DFT results

Within r2SCAN meta-GGA, rock-salt CsCl [Fm-3m] is found to have a V/N of 43.0 Å3/atom. In experiments on CsCl (Fm-3m), the volume is 43.24 Å³/atom (diffraction).
Within DFT (PBEsol), CdZnC4N4S4 [I-4] (-1.2% equibiaxial strain in (001)) is found to have a V/N of 20.3 Å3/atom.
In3P2As [Imm2] was studied in GFN1-xTB (tight binding), where its V/N equals 27.0 Å3/atom.
RuWO5 [Amm2] (+2.25% equibiaxial strain in (010)) was studied in DFT (PBEsol), where its V/N equals 13.2 Å3/atom.
Within PET-OMat-S (machine-learned potential), Co3SeSn2S [R3m] is found to have a V/N of 16.3 Å3/atom.
Within DFT (PBEsol), Pd3Au3Sn2 [R-3m] is found to have a V/N of 17.1 Å3/atom.
Within DFT (PBE), Y2ScInN4 [R-3m] (+1% equibiaxial strain in (10-10)) is found to have a V/N of 13.7 Å3/atom.
Within GFN1-xTB (tight binding), Ga7P2As5 [R3m] is found to have a V/N of 23.5 Å3/atom.
Within PET-OMAD-S (machine-learned potential), stannite-type Cu2ZnGeSe4 (-1.5% equibiaxial strain in (001)) is found to have a V/N of 21.1 Å3/atom. Measurements on unstrained Cu2ZnGeSe4 (I-42m) find a volume of 21.73 Å³/atom (diffraction).
Within r2SCAN meta-GGA, Ta5W2C7 [R-3m] (uniaxially strained by -2% along [1-100]) is found to have a V/N of 10.8 Å3/atom.
Fe3Co2Pd2 [R3m] (-3.6% uniaxial strain along [0001]) was studied in DFT-LDA, where its V/N equals 11.6 Å3/atom.
AlIn2GaO6 [R3] (-3% equibiaxial strain in (0001)) was studied in DFT (PBE), where its V/N equals 10.8 Å3/atom.